Computed values

According to r²SCAN shifted to the HSE06 gap, rubidium titanyl arsenate (No. 33) has a refractive index at long wavelengths of 1.84, an electronic permittivity of 3.40, a refractive index at 589 nm of 1.89, a birefringence at long wavelengths of 0.059, a birefringence at 589 nm of 0.069 and a Abbe number of 28. Experiment gives RbTiO(AsO4) (Pna21) a refractive index of 1.872 (single crystal, at 486.13 nm, middle principal value, 293 K) and a size of the birefringence of 0.0782 (at 1064 nm).

According to r²SCAN shifted to the HSE06 gap, CaMg(TeO3)2 (No. 15) has a refractive index at long wavelengths of 1.84, an electronic permittivity of 3.39, a refractive index at 589 nm of 1.88, a birefringence at long wavelengths of 0.094, a birefringence at 589 nm of 0.104 and a Abbe number of 28.

At the r²SCAN+U shifted to the HSE06 gap level, FeGa2F9 (No. 164) shows a refractive index at long wavelengths of 1.44, an electronic permittivity of 2.09, a refractive index at 589 nm of 1.46, a birefringence at long wavelengths of 0.002, a birefringence at 589 nm of 0.002 and a Abbe number of 53.

At the r²SCAN shifted to the HSE06 gap level, Eu(SeO3)Br (No. 62) shows a refractive index at long wavelengths of 1.98, an electronic permittivity of 3.90, a refractive index at 589 nm of 2.42, a birefringence at long wavelengths of 0.211, a birefringence at 589 nm of 0.469 and an onset of direct absorption at 1 per μm of 2.27 eV.

According to r²SCAN+rVV10 shifted to the HSE06 gap, FeS6F2 (P-1) has a refractive index at long wavelengths of 2.29, an electronic permittivity of 5.27, a refractive index at 589 nm of 2.45, a birefringence at long wavelengths of 0.581, a birefringence at 589 nm of 0.777 and an onset of direct absorption at 1 per μm of 2.51 eV.

According to r²SCAN+rVV10 shifted to the HSE06 gap, Cd(H2PO4)2·2H2O (No. 14) has a refractive index at long wavelengths of 1.56, an electronic permittivity of 2.43, a refractive index at 589 nm of 1.57, a birefringence at long wavelengths of 0.056, a birefringence at 589 nm of 0.058 and a Abbe number of 81.

At the r²SCAN+rVV10 shifted to the HSE06 gap level, Fr2TlInBr6 (No. 225) shows a refractive index at long wavelengths of 1.98, an electronic permittivity of 3.91, a refractive index at 589 nm of 2.10, an onset of direct absorption at 1 per μm of 3.08 eV, a calculated onset above band gap of 0.78 eV and an onset of direct absorption at 10 per μm of 3.08 eV.

At the r²SCAN shifted to the HSE06 gap level, Na2SrAl4Si4O16 (No. 45) shows a refractive index at long wavelengths of 1.55, an electronic permittivity of 2.39, a refractive index at 589 nm of 1.56, a birefringence at long wavelengths of 0.005, a birefringence at 589 nm of 0.005 and a Abbe number of 76. When it is measured, the refractive index is 1.574 (stronalsite, at 589 nm, greatest principal value).

According to r²SCAN+rVV10 shifted to the HSE06 gap, NaIn2PuBr6 (No. 146) has a refractive index at long wavelengths of 1.89, an electronic permittivity of 3.57, a refractive index at 589 nm of 1.94, a birefringence at long wavelengths of 0.032, a birefringence at 589 nm of 0.036 and a Abbe number of 26.

At the r²SCAN+rVV10 shifted to the HSE06 gap level, Cs2LiErBr6 (No. 166) shows a refractive index at long wavelengths of 1.80, an electronic permittivity of 3.24, a refractive index at 589 nm of 1.83, a birefringence at long wavelengths of 0.004, a birefringence at 589 nm of 0.005 and a Abbe number of 33.

According to r²SCAN+rVV10 shifted to the HSE06 gap, LiNpBr6 (R-3) has a refractive index at long wavelengths of 2.18, an electronic permittivity of 4.74, a refractive index at 589 nm of 2.53, a birefringence at long wavelengths of 0.023, a birefringence at 589 nm of 0.111 and an onset of direct absorption at 1 per μm of 2.01 eV.

At the r²SCAN+U+rVV10 shifted to the HSE06 gap level, Tl2SrMnCl6 (No. 148) shows a refractive index at long wavelengths of 1.86, an electronic permittivity of 3.46, a refractive index at 589 nm of 1.90, a birefringence at long wavelengths of 0.023, a birefringence at 589 nm of 0.024 and a Abbe number of 30.

According to r²SCAN+rVV10 shifted to the HSE06 gap, RbMgRhCl6 (No. 149) has a refractive index at long wavelengths of 1.78, an electronic permittivity of 3.18, a refractive index at 589 nm of 1.83, a birefringence at long wavelengths of 0.031, a birefringence at 589 nm of 0.042 and a Abbe number of 21.

According to r²SCAN+rVV10 shifted to the HSE06 gap, C18H4N2O4 (No. 14) has a refractive index at long wavelengths of 1.96, an electronic permittivity of 3.83, a refractive index at 589 nm of 2.11, a birefringence at long wavelengths of 0.613, a birefringence at 589 nm of 0.779 and an onset of direct absorption at 1 per μm of 2.51 eV.

At the r²SCAN+rVV10 shifted to the HSE06 gap level, Cs3SrSn2Cl9 (No. 164) shows a refractive index at long wavelengths of 1.87, an electronic permittivity of 3.49, a refractive index at 589 nm of 1.96, a birefringence at long wavelengths of 0.006, a birefringence at 589 nm of 0.010 and a Abbe number of 11.

At the r²SCAN shifted to the HSE06 gap + spin-orbit coupling level, K4TlCl5 (No. 87) shows a refractive index at long wavelengths of 1.68, an electronic permittivity of 2.81, a refractive index at 589 nm of 1.71, a birefringence at long wavelengths of 0.026, a birefringence at 589 nm of 0.036 and a Abbe number of 26.

At the r²SCAN+U shifted to the HSE06 gap level, Cu2MnCl4 (No. 65) shows a refractive index at long wavelengths of 1.94, an electronic permittivity of 3.76, a refractive index at 589 nm of 1.99, a birefringence at long wavelengths of 0.045, a birefringence at 589 nm of 0.048 and a Abbe number of 23.

According to r²SCAN+U shifted to the HSE06 gap, In2CrVO6 (No. 146) has a refractive index at long wavelengths of 2.14, an electronic permittivity of 4.56, a refractive index at 589 nm of 2.21, a birefringence at long wavelengths of 0.048, a birefringence at 589 nm of 0.054 and an onset of direct absorption at 1 per μm of 2.84 eV.

According to r²SCAN+U shifted to the HSE06 gap, Rb2NiO2 (No. 139) has a refractive index at long wavelengths of 1.71, an electronic permittivity of 2.92, a refractive index at 589 nm of 1.75, a birefringence at long wavelengths of 0.261, a birefringence at 589 nm of 0.307 and a Abbe number of 24.

According to r²SCAN+U shifted to the HSE06 gap, Mn3CrSn2(PO4)6 (No. 1) has a refractive index at long wavelengths of 1.89, an electronic permittivity of 3.58, a refractive index at 589 nm of 1.28, a birefringence at long wavelengths of 0.221, a birefringence at 589 nm of 0.912 and an onset of direct absorption at 1 per μm of 1.67 eV.

At the r²SCAN+rVV10 shifted to the HSE06 gap level, RbK3Ag2Bi2 (No. 6) shows a refractive index at long wavelengths of 2.84, an electronic permittivity of 8.04, a refractive index at 589 nm of 4.32, a birefringence at long wavelengths of 0.604, a birefringence at 589 nm of 1.540 and an onset of direct absorption at 1 per μm of 1.82 eV.

At the r²SCAN shifted to the HSE06 gap level, PdSnF6 (No. 148) shows a refractive index at long wavelengths of 1.56, an electronic permittivity of 2.42, a refractive index at 589 nm of 1.57, a birefringence at long wavelengths of 0.021, a birefringence at 589 nm of 0.025 and a Abbe number of 42.

According to r²SCAN shifted to the HSE06 gap, Ag2Mo2O7 (P-1) has a refractive index at long wavelengths of 2.36, an electronic permittivity of 5.59, a refractive index at 589 nm of 2.50, a birefringence at long wavelengths of 0.096, a birefringence at 589 nm of 0.133 and a Abbe number of 12.

According to r²SCAN+U shifted to the HSE06 gap, CaMn2O4 (Pbcm) has a refractive index at long wavelengths of 2.17, an electronic permittivity of 4.69, a refractive index at 589 nm of 2.25, a birefringence at long wavelengths of 0.095, a birefringence at 589 nm of 0.093 and a Abbe number of 17. Experiment gives it a refractive index of 2.07 (marokite, at 589 nm, least principal value).

According to r²SCAN+U shifted to the HSE06 gap, MgAl4VO8 (No. 160) has a refractive index at long wavelengths of 1.76, an electronic permittivity of 3.09, a refractive index at 589 nm of 1.78, a birefringence at long wavelengths of 0.025, a birefringence at 589 nm of 0.029 and an onset of direct absorption at 1 per μm of 4.90 eV.

At the r²SCAN+rVV10 shifted to the HSE06 gap level, Rb2Cr2TiSe6 (No. 12) shows a refractive index at long wavelengths of 2.87, an electronic permittivity of 8.24, a refractive index at 589 nm of 2.81, a birefringence at long wavelengths of 0.599, a birefringence at 589 nm of 0.100 and an onset of direct absorption at 1 per μm of 1.42 eV.

According to r²SCAN+rVV10 shifted to the HSE06 gap, K4BiF (No. 63) has a refractive index at long wavelengths of 2.52, an electronic permittivity of 6.35, a refractive index at 589 nm of 2.97, a birefringence at long wavelengths of 0.084, a birefringence at 589 nm of 0.406 and an onset of direct absorption at 1 per μm of 1.02 eV.

At the r²SCAN shifted to the HSE06 gap + spin-orbit coupling level, RbTlCu2Br4 (No. 23) shows a refractive index at long wavelengths of 1.97, an electronic permittivity of 3.89, a refractive index at 589 nm of 2.05, a birefringence at long wavelengths of 0.033, a birefringence at 589 nm of 0.028 and a Abbe number of 17.

At the r²SCAN+U shifted to the HSE06 gap level, BaCo4InO7 (P1) shows a refractive index at long wavelengths of 2.12, an electronic permittivity of 4.48, a refractive index at 589 nm of 2.17, a birefringence at long wavelengths of 0.056, a birefringence at 589 nm of 0.279 and an onset of direct absorption at 1 per μm of 1.93 eV.

According to r²SCAN shifted to the HSE06 gap, CaSn2F6 (No. 15) has a refractive index at long wavelengths of 1.78, an electronic permittivity of 3.18, a refractive index at 589 nm of 1.84, a birefringence at long wavelengths of 0.081, a birefringence at 589 nm of 0.101 and a Abbe number of 21.

At the r²SCAN shifted to the HSE06 gap level, Cs2Gd4Cu4S9 (C2/m) shows a refractive index at long wavelengths of 2.50, an electronic permittivity of 6.25, a refractive index at 589 nm of 2.72, a birefringence at long wavelengths of 0.088, a birefringence at 589 nm of 0.152 and an onset of direct absorption at 1 per μm of 2.57 eV.

At the r²SCAN+rVV10 shifted to the HSE06 gap level, C9H17NO3 (No. 2) shows a refractive index at long wavelengths of 1.60, an electronic permittivity of 2.56, a refractive index at 589 nm of 1.61, a birefringence at long wavelengths of 0.094, a birefringence at 589 nm of 0.101 and a Abbe number of 63.